We ran r2SCAN+rVV10 on hexagonal Fe3SnTe2 (P63/mmc) and found that its volume is 21.3 Å³ per atom.
When AgBiTe2 (R3m) is calculated with r2SCAN+rVV10, the volume is 37.2 Å³ per atom. In the lab, AgBiTe2 (P-3m1) shows a volume of 29.89 Å³/atom (diffraction).
When tetragonal ordered BaSrSi0.5Ge0.5 (P-4m2) is calculated with DFT-HSE06, the volume is 40.4 Å³ per atom.
When hexagonal InB2N3 (P-6m2) is calculated with rVV10, the volume is 11.8 Å³ per atom.
We ran DFT-r2SCAN on tetragonal ScPd4ZnGa2 (P4/mmm) (P4/mmm order with 67% unlike pairs) and found that its volume is 15.1 Å³ per atom.
We ran DFT-PBEsol on Ba5CuZn4 (P4/mmm) and found that its volume is 31.0 Å³ per atom.
We ran r2SCAN+rVV10 on cubic Xe (Fm-3m) (at 4 GPa) and found that its volume is 41.5 Å³ per atom.
We ran DFT-PBEsol on NaMg2Zn2Bi3 (R-3m) and found that its volume is 27.6 Å³ per atom.
When monoclinic Hf5Ir (C2/m) is calculated with r2SCAN+D3(BJ)-ATM+SOC, the volume is 20.3 Å³ per atom.
We ran rev-vdW-DF2 on trigonal Ti2Sn3S2Se8 (P3m1) and found that its volume is 24.0 Å³ per atom.
When trigonal Co6PtGe4 (P3m1) is calculated with DFT-PBEsol, the volume is 12.8 Å³ per atom.
When tetragonal CuGaSnSe4 (I-4) is calculated with DFT-PBEsol, the volume is 24.3 Å³ per atom.